DFT-PBE run on Cd2SeTe (P-4m2) finished: lowest optical phonon at the zone centre (negative if imaginary) = 37.61 cm⁻¹
PET-OMat-S (machine-learned potential) run on HfWO5 (Pmm2) finished: bulk modulus = 171 GPa
DFT-PBE run on In8PAs7 (R3) finished: lattice constant a = 10.63 Å, lattice constant c = 13.06 Å, density = 5.739 g/cm³, mean distance to the nearest neighbour = 2.636 Å, shortest distance from As to its first shell of neighbours = 2.648 Å, longest distance from As to its first shell of neighbours = 2.742 Å
DFT-r2SCAN run on GaAl3N4 (Cm), Cm site ordering finished: volume = 10.6 Å³/atom
DFT-PBEsol run on Cu2InScO4 (P-3m1) (remark: doubtful) finished: static dielectric constant = 11.3
DFT-HSE06 run on InAl2GaO6 (R3), ε_biax = +1% in the (0001) plane finished: theoretical smallest direct gap = 4.435 eV
DFT-PBEsol run on LiAgH2 (Pmn21) (remark: without LO-TO splitting) finished: highest zone-center phonon = 1304 cm-1
PBE+U run on Sr2Fe2O5 (Cc) finished: magnetic moment = 0.00 μB/atom
r2SCAN+rVV10 run on SbGaSeTe2 (R3m) finished: theoretical band gap = 0.00 eV
rev-vdW-DF2 run on Ge2SSe (Pmn21), ε_biax = +3% in the (010) plane finished: energy relative to the unstrained cell = 10.31 meV/atom, mean in-plane stress, positive in tension = 2.378 GPa
DFT-PBEsol run on GeSi3 (Pmn21), ε_biax = -0.75% in the (001) plane finished: hole mass (harmonic mean over directions) = 0.186 m_e, energy relative to the unstrained cell = 1.221 meV/atom, mean in-plane stress, positive in tension = -1.232 GPa
DFT-PBEsol run on WNbS2Te2, sheet finished: mean distance to the nearest neighbour = 2.515 Å, height between the outermost atoms = 3.379 Å, lattice constant a = 3.410 Å, lattice constant b = 5.918 Å, mean distance from the Nb site to its 6 nearest neighbours = 2.608 Å
DFT-PBEsol run on GeSi3O8 (C2/m) finished: static dielectric constant = 11.9
DFT-PBE run on RbNaH2O2 (Pm), ε_biax = +1% in the (001) plane finished: energy relative to the unstrained cell = 0.408 meV/atom, mean in-plane stress, positive in tension = 0.373 GPa
PET-OMat-S (machine-learned potential) run on CdMg4S4Te (R3m) (remark: without LO-TO splitting) finished: highest zone-center phonon = 369 cm-1
DFT-r2SCAN run on In2PCl (P-6m2) (remark: doubtful: it includes the strain energy of another functional's geometry) finished: formation energy = -0.35 eV/atom
DFT-PBEsol run on CrW3C2N2 (Fmm2), ε_biax = -1.2% in the (001) plane finished: longest distance from N to its first shell of neighbours = 2.193 Å, strain normal to the (001) plane = 0.704 %
DFT (LDA) run on MoP (P63/mmc), ε_biax = +3% in the (10-10) plane finished: theoretical band gap = 0.00 eV [experimental value: unstrained MoP (P-6m2): band gap = 0 eV (a metal, no gap)]
DFT-PBEsol run on InAl5Sb2As4 (Pmm2) finished: electron effective mass = 0.12 m_e
PBE+D3(BJ) run on Mg10GeBi (C2) (remark: doubtful: the k-mesh, or the interpolation on it, may be too coarse) finished: density of states within about 0.4 eV of the Fermi level = 0.431 states/eV per atom
DFT (LDA) run on h-BN, uniaxial strain ∥ [1-100]: +2% finished: theoretical band gap = 3.29 eV [experimental value: unstrained BN (hexagonal, P63/mmc): band gap = 6.0 eV]
DFT-PBEsol run on K10N3I (P-6m2), uniaxial strain ∥ [0001]: +3.6% finished: volume = 37.0 Å³/atom
DFT-PBE run on TaWMo2P4 (Pmm2) (remark: without LO-TO splitting) finished: highest zone-center phonon = 430 cm-1
MS2 run on Co2RuSi6 (P-3m1) finished: theoretical band gap = 0.00 eV